Simulation summary

Compound, Symmetry, System, Method, Result, observed
HfO4Sn, Pmma, under biaxial strain of -3% in the (100) plane, r2SCAN, lattice parameter along the a axis 4.083 Å; b 6.263 Å; unit cell dimension c 9.164 Å; crystallographic density D_x 5.119 g cm⁻³; mean nearest-neighbor separation 1.937 Å; distance from tin to the closest atom in its first coordination shell 1.888 Å, -
defect chalcopyrite zinc indium selenide, -, -, PBE, lattice parameter along the a axis 5.812 Å; unit cell dimension c 11.77 Å; crystallographic density D_x 5.102 g cm⁻³; mean nearest-neighbor separation 2.543 Å, "a = 5.711, c = 11.42 Å (defect chalcopyrite, 298 K), density 5.44 g/cm³ (defect chalcopyrite)"
purple plague (gold dialuminide), Fm-3m, -, PBE, lattice parameter along the a axis 6.068 Å; crystallographic density D_x 7.459 g cm⁻³; mean nearest-neighbor separation 2.628 Å, "a = 5.988 Å (4.2 K), density 7.5 g/cm³ (C1)"
HfIrSi4Ti2, Pm, under biaxial strain of -3% in the (001) plane, PBEsol, lattice parameter along the a axis 4.827 Å; b 3.666 Å; unit cell dimension c 6.551 Å; crystallographic density D_x 8.291 g cm⁻³; mean nearest-neighbor separation 2.445 Å; distance from titanium to the closest atom in its first coordination shell 2.468 Å, -
STeW, R3m, -, PBE+D3(BJ), lattice parameter along the a axis 3.324 Å; unit cell dimension c 19.13 Å; crystallographic density D_x 9.344 g cm⁻³; mean nearest-neighbor separation 2.523 Å, -
TaNb2W4Al, P4/mmm, +3.6% biaxial strain in the (110) plane, r2SCAN, lattice parameter along the a axis 4.568 Å; unit cell dimension c 6.582 Å; crystallographic density D_x 13.69 g cm⁻³; mean nearest-neighbor separation 2.802 Å; distance from aluminum to the closest atom in its first coordination shell 2.842 Å; longest Al–neighbour distance in the first coordination sphere 2.842 Å, -
HfMoN2, P-6m2, -, PBE, lattice parameter along the a axis 3.639 Å; unit cell dimension c 4.446 Å; crystallographic density D_x 9.851 g cm⁻³; mean nearest-neighbor separation 2.101 Å; distance from nitrogen to the closest atom in its first coordination shell 2.101 Å; longest N–neighbour distance in the first coordination sphere 2.223 Å, -
GdPt2AgZn2, Imm2, +1.2% biaxial strain in the (001) plane, PBE, lattice parameter along the a axis 5.324 Å; b 5.632 Å; unit cell dimension c 7.143 Å; crystallographic density D_x 12.19 g cm⁻³; mean nearest-neighbor separation 2.712 Å; distance from zinc to the closest atom in its first coordination shell 2.610 Å, -
WMoS4, -, "sheet, +0.8% uniaxial strain along a shortest lattice vector", PBEsol, lattice parameter along the a axis 3.169 Å; b 5.436 Å; mean nearest-neighbor separation 2.392 Å; thickness excluding van der Waals radii 3.117 Å; distance from molybdenum to the closest atom in its first coordination shell 2.396 Å; longest Mo–neighbour distance in the first coordination sphere 2.397 Å, -
ordered Ga0.75Al0.25N, P3m1, "ε_[0001] = +1.6%, uniaxial", PBEsol, lattice parameter along the a axis 3.154 Å; unit cell dimension c 10.45 Å; crystallographic density D_x 5.390 g cm⁻³; mean nearest-neighbor separation 1.931 Å; distance from gallium to the closest atom in its first coordination shell 1.940 Å; longest Ga–neighbour distance in the first coordination sphere 1.976 Å, -
ordered Hf0.5Zr0.5SiO4, C222, "ε_[100] = -0.5%, uniaxial", PBE, lattice parameter along the a axis 5.280 Å; b 9.918 Å; unit cell dimension c 5.317 Å; crystallographic density D_x 5.414 g cm⁻³; mean nearest-neighbor separation 1.844 Å; distance from zirconium to the closest atom in its first coordination shell 2.013 Å, -
ordered Al1.5Ga0.5O3, R3, under biaxial strain of +1% in the (0001) plane, PBEsol, lattice parameter along the a axis 4.881 Å; unit cell dimension c 13.05 Å; crystallographic density D_x 4.565 g cm⁻³; mean nearest-neighbor separation 1.884 Å; distance from oxygen to the closest atom in its first coordination shell 1.878 Å; longest O–neighbour distance in the first coordination sphere 2.104 Å, -
CoAl (cobalt monoaluminide), C2/m, under biaxial strain of -2% in the (010) plane, PBE, lattice parameter along the a axis 8.305 Å; b 3.917 Å; unit cell dimension c 4.856 Å; crystallographic density D_x 6.025 g cm⁻³; mean nearest-neighbor separation 2.417 Å; distance from cobalt to the closest atom in its first coordination shell 2.413 Å, "unstrained Co0.4989Al0.4989 (alloy, B2, Pm-3m): density 6000 kg/m³ (polycrystal)"
Ba3Mn2O8 (barium hypomanganate), R-3m, "ε_[0001] = +1.5%, uniaxial", PBEsol, lattice parameter along the a axis 5.631 Å; unit cell dimension c 21.57 Å; crystallographic density D_x 5.467 g cm⁻³; mean nearest-neighbor separation 1.913 Å; distance from manganese to the closest atom in its first coordination shell 1.678 Å; longest Mn–neighbour distance in the first coordination sphere 1.698 Å, "unstrained Ba3Mn2O8 (R-3m): density 5.25 g/cm³; unstrained Ba3Mn2O8 (R-3m): a = 5.711, c = 21.444 Å (295 K, diffraction)"
K2WO4 (potassium orthotungstate), C2/m, pressurized to 12 GPa, PBEsol, lattice parameter along the a axis 11.60 Å; b 5.505 Å; unit cell dimension c 6.570 Å; crystallographic density D_x 5.441 g cm⁻³; mean nearest-neighbor separation 1.982 Å; distance from oxygen to the closest atom in its first coordination shell 1.768 Å, "K2WO4 (C2/m): a = 12.39, b = 6.105, c = 7.56 Å (crystal structure determination, on the paper's own axes); K2WO4 (monoclinic, C2/m) at ambient pressure: density 4.208 g/cm³"
Co11Mo2NiTa2, Amm2, under biaxial strain of -0.75% in the (001) plane, PBEsol, lattice parameter along the a axis 8.077 Å; b 5.041 Å; unit cell dimension c 8.812 Å; crystallographic density D_x 11.67 g cm⁻³; mean nearest-neighbor separation 2.445 Å; distance from tantalum to the closest atom in its first coordination shell 2.521 Å, -